1. AlIBr4Cl4 in P1: rev-vdW-DF2 theoretical density 3.12 g/cm^3
2. gamma-NH4Br in P4/nmm: r2SCAN+D4 heat of formation -0.59 eV per atom; vs experimental value: NH4Br (solid, Pm-3m): formation enthalpy = -270.8 kJ/mol (298 K)
3. ZnK4As2 in R-3m: DFT (r2SCAN) V/N 36.4 Å³/atom; vs experimental value: volume = 36.67 Å³/atom (293 K, diffraction)
4. WLuSe2Br3 in P-3: hybrid DFT (HSE06) calculated E_g^dir 1.82 eV